Computed values

* Ge2 Sb2 Te5 in #166: r2SCAN+rVV10 theoretical density 6.28 g/cm3, cohesive energy (E$_{coh}$) 3.00 eV atom⁻¹; vs experimental value: Ge2 Sb2 Te5 (phase not stated): density = 6.15 g/cm³ (approximate)
* RbZnP in P4/nmm: r2SCAN+rVV10 hole effective mass in the heaviest direction 8.51 m_e, vertical energy spacing from the valence band edge to the next band below 0.00 eV, minimum CB to CB+1 separation ΔE$_{min}$ around the CBM 0.99 eV, smallest energy separation to the next band among states near the valence band maximum 0.00 eV, energy of the lowest opposite-spin conduction state above the conduction band minimum 0.00 eV, absolute VBM offset between spin channels 0.00 eV
* Pt4 S3 Se1 in #115: r2SCAN meta-GGA ΔE$_{f}$ -0.50 eV atom⁻¹
* Cu2 H1 Li2 in #166: r2SCAN meta-GGA electrical resistivity due to phonon scattering at 300 K in the direction of highest conductivity, calculated with r²SCAN 4.06 μΩ cm, maximum-to-minimum directional resistivity ratio from the r²SCAN functional 9.39, phonon-limited resistivity at 77 K from the Ziman formula (r2SCAN) 0.83 μΩ cm, phonon-limited temperature coefficient of resistivity α (r2SCAN, 300 K) 0.39 % per K, r2SCAN Drude scattering time τ at 300 K 21.8 fs, plasma energy ħω_p (r2SCAN) 6.23 eV
* Ag2 Yb1 Zr3 in #123: isotropic Eliashberg theory in PBEsol isotropic Eliashberg T$_{c}$ 1.8 K
* Ac1 Br4 F2 La1 in #187: r2SCAN+rVV10 volume 27.8 Å³ per atom
* Mg3 Pb1 Pd4 in #229: r2SCAN meta-GGA ΔE$_{f}$ -0.59 eV atom⁻¹
* I2 Pb1 in #160: r2SCAN, of the electrons alone birefringence δ 0.116, n 2.367; vs experimental value: I2 Pb1 (P-3m1): refractive index = 2.7
* Cl4 O5 W2 Zn1 in #119: r2SCAN+D4 theoretical density 4.69 g/cm3, energy above the convex hull of competing phases 29 meV/atom
* O11 P4 Zn1 in #14: r2SCAN meta-GGA volume 13.0 Å³ per atom; vs experimental value: volume = 12.82 Å³/atom (diffraction)
* B6 Rh1 Ru3 in #187: r2SCAN meta-GGA volume 9.4 Å³ per atom
* Ba1 Sb4 Te3 in #123: DFT (PBEsol) volume 32.9 Å³ per atom
* Zr3PbH in Pm-3m: r2SCAN meta-GGA volume 18.4 Å³ per atom
* I1 La2 Re2 in #194: r2SCAN+rVV10 total magnetic moment per atom 0.00 μ_B/atom
* Tl2MgBr2Cl2 in I4/mmm: r2SCAN+rVV10 pressure dependence of the mean index of refraction d⟨n⟩/dP 29.13 10⁻³ per GPa, largest longitudinal-mode acousto-optic figure of merit 64.1 10⁻¹⁵ s³/kg, largest Brillouin scattering figure of merit n⁷p²/ρv 1014.2 10⁻⁹ m² s/kg
* Cu3 Se2 Ta1 Te2 in #35: r2SCAN, of the electrons alone n 2.742, birefringence δ 0.091
* Ag1 S2 Y1 in #14: r2SCAN meta-GGA ΔE$_{f}$ -1.56 eV atom⁻¹
* B2 Hg1 Se4 in #82: r2SCAN meta-GGA average LO phonon energy 16 meV
* C2 N4 Pb1 Sr1 in #26: r2SCAN meta-GGA theoretical density 4.59 g/cm3, energy above the convex hull of competing phases 40 meV/atom, cohesive energy (E$_{coh}$) 5.33 eV atom⁻¹
* PdPtZn2 in P4/mmm: r2SCAN meta-GGA electron-phonon resistivity at 300 K 3.6 μΩ cm
* B8 Hf7 Sn3 in #187: r2SCAN meta-GGA ΔE$_{f}$ -0.84 eV atom⁻¹
* orthorhombic Cu$_{2}$GeSe$_{3}$ in #44: r2SCAN+rVV10 ΔE$_{f}$ -0.28 eV atom⁻¹; vs experimental value: formation enthalpy = -173.9 kJ/mol (298 K, EMF)
* B1 O3 Sb1 in #161: r2SCAN, static, by perturbation theory static Kurtz–Perry effective NLO coefficient d$_{KP}$ 5.08 pm/V, largest static nonlinear optical coefficient d for parallel polarisations 8.34 pm/V
* YbAuBi in P63mc: r2SCAN+rVV10 theoretical density 12.66 g/cm3, energy above the convex hull of competing phases 56 meV/atom, cohesive energy (E$_{coh}$) 3.61 eV atom⁻¹, density of states at the Fermi energy 0.25 per eV per atom